First-principles data

| crystal | space group | case | functional | remark | result | experiment |
|---|---|---|---|---|---|---|
| PbSiO₄ | #109 | - | PBE+D3(BJ) | - | mean atomic volume 11.1 Å³ per atom | - |
| open-framework elemental silicon (Si24) | - | -3.6% uniaxial strain along [010], other dimensions held | MACE-MPA-0 (machine-learned potential) | - | energy difference ΔE with respect to the unstrained lattice 15.36 meV atom⁻¹; uniaxial normal stress (compression negative) -6.319 GPa | - |
| vacancy-ordered double perovskite Cs2MoCl6 | Fm-3m | - | DFT-LDA | - | C44 12.30 GPa; maximum site-projected spin moment 1.773 μB; polycrystalline Poisson's ratio ν (Hill average) 0.304; isotropic aggregate VP 2.890 km/s; polycrystalline transverse sound velocity 1.533 km/s; Debye temperature from elastic constants 170.3 K | - |
| La₂BiAl₃O₉ | #164 | - | DFT (PBEsol) | doubtful | hole effective mass (harmonic mean over directions) 1.311 m_0 | - |
| GaAl₄As₅ | #8 | -2% uniaxial strain along [001] | DFT (PBEsol) | doubtful | conduction-band effective mass 0.31 m_0 | - |
| WMoSe₄ | #187 | +4.5% biaxial strain in the (0001) plane | vdW-DF-C09 | without LO-TO splitting | maximum zone-center phonon frequency (no LO-TO splitting) 329 cm^-1 | - |
| Ga₂Al₂PAs₃ | #115 | +0.5% biaxial strain in the (001) plane | r2SCAN meta-GGA | - | min. optical phonon freq. at Γ (imag. as negative) 76.86 cm^-1; direction-averaged optical dielectric constant 9.398; isotropically averaged refractive index n(λ → ∞) 3.066 | - |
| SrPbTi₂O₆ | #99 | - | MACE-MPA-0 (machine-learned potential) | - | E_f -2.87 eV/atom | - |
| TiAlN₂ | #123 | - | MACE-MPA-0 (machine-learned potential) | - | min. optical phonon freq. at Γ (imag. as negative) 200.6 cm^-1 | - |
| Pb2BiSbS6 | C2/m | - | DFT (PBE) | - | E_f -0.20 eV/atom | - |
| TiMo₃ | #65 | - | PW91 | - | D(E) averaged from about 0.2 eV below to about 0.2 eV above EF 0.906 states/eV per atom; avg. Fermi velocity vF 4.283 10⁵ m/s | - |
| BaSnZr₂O₆ | #25 | +1% biaxial strain in the (001) plane, other dimensions held | DFT (PBEsol) | - | conduction-band effective mass 0.81 m_0 | - |
| orthorhombic lead dibromide | - | - | vdW-DF-C09 | - | mean atomic volume 29.5 Å³ per atom | volume 30.32 Å³/atom (diffraction) |
| Na₇LiB₄O₁₀ | #1 | +1% biaxial strain in the (001) plane | SevenNet-l3i5 (machine-learned potential) | - | mean atomic volume 11.7 Å³ per atom | - |
| HfTaSe₄ | - | two-dimensional crystal, +1.5% biaxial strain in its plane | DFT (PBE) | - | min. optical phonon freq. at Γ (imag. as negative) 59.81 cm^-1 | - |
| VAu4 | I4/m | +2.4% biaxial strain in the (110) plane | DFT (PBE) | doubtful | energy difference ΔE with respect to the unstrained lattice 8.882 meV atom⁻¹ | - |
| NbFe₃ | #225 | - | DFT (PBE) | - | magnetic moment per atom 1.28 μ_B/atom | - |
| In₄PAs₃ | #38 | - | HSEsol | - | calculated lowest direct band-gap energy E_dir 0.288 eV | - |
| La₂ScAlO₆ | #123 | on the lattice of La2LuAlO6 | r2SCAN meta-GGA | doubtful | hole effective mass (harmonic mean over directions) 1.061 m_0 | - |
| NaScSe2O6 | Pnma | +2.25% shear strain between [010] and [100] | r2SCAN meta-GGA | - | average nearest-neighbor distance ⟨dNN⟩ 1.813 angstrom; minimum first-shell distance around Se 1.698 angstrom; longest Se–neighbour distance in the first coordination sphere 1.717 angstrom | - |
| FePtNi₂ | #51 | +3% biaxial strain in the (100) plane, other dimensions held | LAK | - | D(E) averaged from about 0.2 eV below to about 0.2 eV above EF 0.501 states/eV per atom; spin polarisation of the electronic states near the Fermi level -55.43 %; maximum site-projected spin moment 3.428 μB | - |
| LaAlTa₂S₈ | #8 | -1% biaxial strain in the (001) plane | PET-OMat-S (machine-learned potential) | - | mean atomic volume 23.9 Å³ per atom | - |
| rock salt indium(III) nitride | - | - | r2SCAN+rVV10 | - | mean atomic volume 12.5 Å³ per atom | InN (P63mc): volume 15.39 Å³/atom (diffraction) |
| Ti₅Nb₂NiSi₈ | #6 | +2% biaxial strain in the (001) plane, other dimensions held | PET-OMat-S (machine-learned potential) | - | energy difference ΔE with respect to the unstrained lattice 12.57 meV atom⁻¹; average in-plane stress (tensile positive) 6.256 GPa | - |